Simulation summary

| compound | space group | case | observed | functional | volume per atom [Å3/atom] |
|---|---|---|---|---|---|
| Y4GeAsSe2 | P2/m | - | - | PET-OMat-S (machine-learned potential) | 25 |
| triclinic C₃H₆N₁₀O₃ | P1 | at 4 gigapascals | C3H6N10O3 (P1) at ambient pressure: volume = 9.53 Å³/atom (296 K, diffraction) | r2SCAN+D3(BJ) | 8 |
| orthorhombic Sr₂V₂O₇ | Cmcm | - | Sr2V2O7 (P41): volume = 14.50 Å³/atom (diffraction) | r2SCAN meta-GGA | 12 |
| hexagonal ZnWN₂ | P6₃mc | at 20 gigapascals | - | MACE-MPA-0 (machine-learned potential) | 10 |